DFT results

Compound; Space group; Case; Functional; Remark; Result; experimental value
ordered Hf0.5Zr0.5C; R-3m, No. 166; neutral C vacancy, vs. pure elements, 28 atoms/cell; PBE; -; formation enthalpy 1.22 eV; -
(11-20) PdNiSi surface; P3m1, No. 156; 4.0 Å thick film; LDA; -; work function 4.69 eV; -
SrPbMgMoO6; I-4; -; r²SCAN+rVV10; -; computed E_gap 2.37 eV; -
(110) NaScHgCd surface; P4mm, No. 99; 4.9 Å thick film; PBEsol; -; work function 3.07 eV; -
Al5Ga3B2As10; R3m; -; GFN1-xTB (tight binding); -; frequency of the highest optical mode at Γ in the computed cell 587.9 cm-1; -
In2Te5; I4/m, No. 87; -; PBEsol; -; "volumetric mass density 6.196 g/cm³; average nearest-neighbour interatomic distance 2.856 Å; a-axis length 7.986 Å; c lattice constant 7.292 Å; average bond length from In to its 4 closest atoms 2.829 Å"; -
Cd5S4Se; R3m; neutral S vacancy (site 1 of 4), 30-atom cell; PBE; -; "mean outward NN displacement Δr around the defect -0.244 Å; largest displacement magnitude among host-lattice atoms 0.584 Å"; -
GeSe2; -; neutral Se-on-Ge antisite in a sheet, 36-atom supercell; PBE; doubtful; work function 5.61 eV; -
(10-10) IrCo3Ni2 surface; P-3m1, No. 164; 4.4 Å thick film; PBEsol; -; work function 4.91 eV; -
In2GaAlO6; R3; -; PBE; -; "a-axis length 5.257 Å; c lattice constant 13.78 Å"; -
(001) Li9Al4 surface; C2/m, No. 12; 10.3 Å thick film; PBEsol; -; surface energy γ 0.76 J/m^2; -
L12 FePt3; -; -; BLYP; -; magnetic moment 1.07 μB per atom; Fe0.25Pt0.75 (alloy, Fm-3m): saturation moment per atom 0.94 μB (4.2 K, magnetization)
In2Sb2SeTe5; Cm, No. 8; -; PBE; -; "a-axis length 20.84 Å; b-axis length 4.351 Å; c lattice constant 7.409 Å; volumetric mass density 5.892 g/cm³; average nearest-neighbour interatomic distance 2.874 Å; lattice parameter β (conventional cell) 93.12 °"; -
(100) ordered In0.5Ga0.5P surface; Pmn2_1, No. 31; 8.0 Å thick film; PBEsol+D3(BJ); -; valence band maximum below the vacuum level 5.26 eV; -
Pt2SSe2Te; Pm, No. 6; Bi atom occupying a Te lattice site, 1/4 substitution; r2SCAN; -; density of states N(E) averaged over approximately E_F ± 0.4 eV 0.243 states/eV per atom; -
(100) Cs2LiVS4 surface; Fddd, No. 70; 5.8 Å thick film; PBEsol; -; surface energy γ 0.80 J/m^2; -
SiGeCOS; Cc, No. 9; -; LDA; doubtful; electron effective mass 0.63 m_0; -
Li4Sr3PbN4; I-42m, No. 121; -; vdW-DF-C09; -; atomic volume 17.8 Å³/atom; -
PdNi; R-3m, No. 166; neutral Pd vacancy, 32-atom supercell; PBE; -; "density of states N(E) averaged over approximately E_F ± 0.4 eV 1.492 states/eV per atom; DOS spin polarization near E_F -63.91 %; cell spin magnetic moment 16.85 μB; maximum spin magnetic moment on a single atom 0.859 μB"; -
NbW3Se4Te4; Pm, No. 6; -; PBE+D3(BJ); doubtful; density of states N(E) averaged over approximately E_F ± 0.4 eV 0.315 states/eV per atom; -
WMoS2Se2; Pm, No. 6; -; LDA; doubtful; electron effective mass 0.60 m_0; -
(100) MnP-type IrSi surface; -; 11.1 Å thick film; PBE; -; work function 4.95 eV; IrSi (Pnma): work function 5.08 eV (photoemission in UHV)
FeCo2PtNi4; P-4m2, No. 115; neutral Co-on-Fe antisite, vs. pure elements, 32 atoms/cell; PBEsol; -; formation enthalpy 0.16 eV; -
(0001) TaGeSi surface; P3_212, No. 153; 8.9 Å thick film; PBE; doubtful; density of states N(E) averaged over approximately E_F ± 0.2 eV 0.719 states/eV per atom; -
Pt2Ga3; P-3m1; (0001) surface, 10.5 Å film; PBEsol; doubtful; density of states N(E) averaged over approximately E_F ± 0.2 eV 0.243 states/eV per atom; -
ordered As2S1.5Se1.5; Cm, No. 8; 2D slab, 1L; LDA; doubtful; valence band maximum below the vacuum level 5.44 eV; -
3R-MoS2; -; 2D slab, 1L; HSE06@PBE; -; CBM depth below vacuum 3.73 eV; MoS2 (P63/mmc): electron affinity 4 eV
ordered Si2.5Ge0.5N4; Pm, No. 6; C atom occupying a N lattice site (site 2 of 8), 1/16 substitution; PBE; -; "a-axis length 7.812 Å; b-axis length 2.960 Å; c lattice constant 7.832 Å; mean distance between the dopant and its 3 nearest neighbours 1.831 Å; volume change per atom 1.446 %"; -
Re2MoO9; Cmmm, No. 65; P atom occupying an O lattice site (site 3 of 4), 1/18 substitution; WC; doubtful: it includes the strain energy of another functional's geometry; energy of substitution 7.21 eV; -
ordered Ge0.25Si0.75O2; Cmmm, No. 65; neutral O vacancy (site 2 of 3), 24-atom supercell; PBE; -; "mean outward NN displacement Δr around the defect -0.059 Å; largest displacement magnitude among host-lattice atoms 0.449 Å"; -
Zn2Al5; C2/m, No. 12; neutral Al vacancy (next to 10 Al and 2 Zn), 35-atom supercell; LDA; -; density of states N(E) averaged over approximately E_F ± 0.4 eV 0.381 states/eV per atom; -
MoTeSe; C2/m, No. 12; 2D slab, 2 layers thick; r²SCAN+D3(BJ); doubtful; electron effective mass 0.62 m_0; -